{"compound": "Na2HCl", "system": "(11-20)-oriented slab, ~7 Å slab cut parallel to the {110} planes of the cubic parent structure", "method": "HSEsol", "calculated E_gap [eV]": 4.24}
{"compound": "LiBiO3", "space_group": "R-3c", "measured": "LiBiO3 (Pccn): optical gap = 1.63 eV (diffuse reflectance)", "method": "LDA", "calculated E_gap [eV]": 0.44}
{"compound": "C11b Hf2Cu(001) slab", "system": "22.3 Å thin film", "method": "WC", "calculated E_gap [eV]": 0.00}
{"compound": "Mg2Zn3S5(11-20) slab", "space_group": "No. 160", "system": "7.7 Å thin film", "method": "GGA-PBEsol", "calculated E_gap [eV]": 2.79}
{"compound": "AlNO4(100) slab", "space_group": "No. 4", "system": "3.9 Å thin film", "method": "PBE0@PBE", "calculated E_gap [eV]": 7.93}
{"compound": "ZrCl4", "space_group": "No. 13", "method": "PBE+D3(BJ)", "calculated E_gap [eV]": 3.59}
{"compound": "Pb3S2Se(11-20) slab", "space_group": "No. 164", "system": "8.4 Å thin film", "method": "GGA-PBEsol", "calculated E_gap [eV]": 1.17}
{"compound": "HfZr2Si3N8", "space_group": "P1", "method": "HSE06", "calculated E_gap [eV]": 3.78}
{"compound": "SrBiS2F", "space_group": "No. 129", "system": "isolated sheet, 1 monolayer", "measured": "SrBiS2F (P4/nmm): optical gap = 1.07 eV (at an unstated temperature, by optical absorption, on a powder)", "method": "rev-vdW-DF2", "calculated E_gap [eV]": 0.88}
{"compound": "YNi3Rh2", "space_group": "No. 191", "method": "GGA-PBEsol", "calculated E_gap [eV]": 0.00}
{"compound": "CrNbO4(100) slab", "space_group": "No. 119", "system": "3.9 Å thin film", "measured": "bulk CrNbO4 (alloy, P42/mnm): band gap = 2.39 eV (UV-vis diffuse reflectance)", "method": "r²SCAN", "calculated E_gap [eV]": 1.69}
{"compound": "TaWS4", "space_group": "No. 8", "system": "isolated sheet, 1 monolayer", "method": "GGA-PBE", "remark": "doubtful: the gap is so narrow that the bands may be crossed or inverted", "calculated E_gap [eV]": 0.10}
{"compound": "Cd3Zn2S5", "space_group": "Cm", "system": "(010) surface, 5.9 Å film", "method": "GGA-PBEsol", "calculated E_gap [eV]": 1.93}
{"compound": "Au2In4Ag3Sn", "space_group": "No. 38", "method": "GGA-PBE", "calculated E_gap [eV]": 0.00}
{"compound": "GaAlN2", "system": "(11-20)-oriented slab, thickness of about 8 Å, with substitution of the outermost Ga by In", "method": "HSE06@PBE", "calculated E_gap [eV]": 2.33}
{"compound": "InGaS2", "space_group": "No. 164", "method": "HSEsol", "calculated E_gap [eV]": 1.82}
{"compound": "GeBi2Te4", "space_group": "R-3m", "measured": "band gap = 0.23 eV", "method": "PBE+SOC", "remark": "doubtful: the gap is so narrow that the bands may be crossed or inverted", "calculated E_gap [eV]": 0.07}
{"compound": "ZrTiO4", "space_group": "P21212", "system": "(010) surface, 7.7 Å film", "measured": "bulk ZrTiO4 (alloy, Pbcn): band gap = 3.65 eV (diffuse reflectance at room temperature)", "method": "r²SCAN", "calculated E_gap [eV]": 2.98}
{"compound": "WSSe", "space_group": "R3m", "system": "sheet, 1 layer", "measured": "WSSe (R3m): optical gap = 1.84 eV (film, 1 layer, photoluminescence band centre)", "method": "HSEsol", "calculated E_gap [eV]": 2.30}
{"compound": "β-Ga2O3", "space_group": "C2/m", "system": "(001) surface, 11.4 Å film", "measured": "bulk Ga2O3 (β, C2/m): optical gap = 4.7 eV (single crystal, (001) face, UV transmission)", "method": "HSE06@PBE", "calculated E_gap [eV]": 2.62}
{"compound": "tetragonal ZrO2(100) slab", "system": "7.2 Å thin film", "measured": "bulk ZrO2 (tetragonal, P42/nmc): band gap = 5.8 eV", "method": "GGA-PBEsol", "calculated E_gap [eV]": 3.46}
{"compound": "InGaAlAs3(010) slab", "space_group": "No. 44", "system": "8.2 Å thin film", "method": "WC", "calculated E_gap [eV]": 1.07}
{"compound": "Co3Ag3Cu3InPd2", "space_group": "No. 156", "method": "MS2", "calculated E_gap [eV]": 0.00}
{"compound": "chalcopyrite MgGeAs2", "method": "HSE06", "calculated E_gap [eV]": 1.27}